First-principles data

* HfSiO4 (space group P2, no. 3): DFT (PBEsol) average volume per atom 16 Å³ per atom; vs lab value: HfSiO4 (I41/amd): volume = 10.73 Å³/atom (diffraction)
* α-AlLiO2 (space group R-3m, no. 166): DFT (PBE) average volume per atom 8 Å³ per atom; vs lab value: AlLiO2 (P41212): volume = 10.52 Å³/atom (diffraction)
* cubic ZrCoF6 (space group Fm-3m, no. 225), (110) in-plane biaxial strain of +2%: PET-OMat-S (machine-learned potential) average volume per atom 17 Å³ per atom; vs lab value: unstrained ZrCoF6 (Fm-3m): volume = 15.93 Å³/atom (diffraction)
* Ba2TiPbO6 (space group P4/mmm): SevenNet-0 (machine-learned potential) average volume per atom 15 Å³ per atom
* GaIn3Sb4 (space group P-43m, no. 215): DFT (PBE) average volume per atom 35 Å³ per atom
* Mo2TiB6 (space group R-3m, no. 166): DFT (PBE) average volume per atom 9 Å³ per atom
* AlLiS2 (space group P3m1, no. 156): DFT (PBE) average volume per atom 20 Å³ per atom
* MoW2 (space group P-3m1, no. 164), (0001) in-plane biaxial strain of +0.75%: DFT (PBEsol) average volume per atom 16 Å³ per atom
* WTiO5 (space group I4mm, no. 107): vdW-DF average volume per atom 18 Å³ per atom
* Mo3WN4 (space group P-3m1, no. 164), (0001) in-plane biaxial strain of -1%: PET-OMAD-S (machine-learned potential) average volume per atom 10 Å³ per atom
* Ti3HfO8 (space group P2/m, no. 10), (001) in-plane biaxial strain of -1.5%: SevenNet-0 (machine-learned potential) average volume per atom 11 Å³ per atom
* Al4ZnMgO8 (space group F-43m, no. 216), (001) in-plane biaxial strain of +2.4%: DFT (PBEsol) average volume per atom 10 Å³ per atom
* NiPtSi2 (space group Pmc2_1, no. 26), +2.4% [010] uniaxial strain: r2SCAN meta-GGA average volume per atom 14 Å³ per atom
* SiO2 (space group P6_522, no. 179), +1.5% [0001] uniaxial strain: non-SCC DFTB (tight binding) average volume per atom 17 Å³ per atom; vs lab value: unstrained SiO2 (P3221): volume = 12.57 Å³/atom (diffraction)
* SnPbCu2Te4 (space group I-4, no. 82): SevenNet-0 (machine-learned potential) average volume per atom 33 Å³ per atom
* Ag4Rh (space group I4/m, no. 87): DFT-LDA average volume per atom 16 Å³ per atom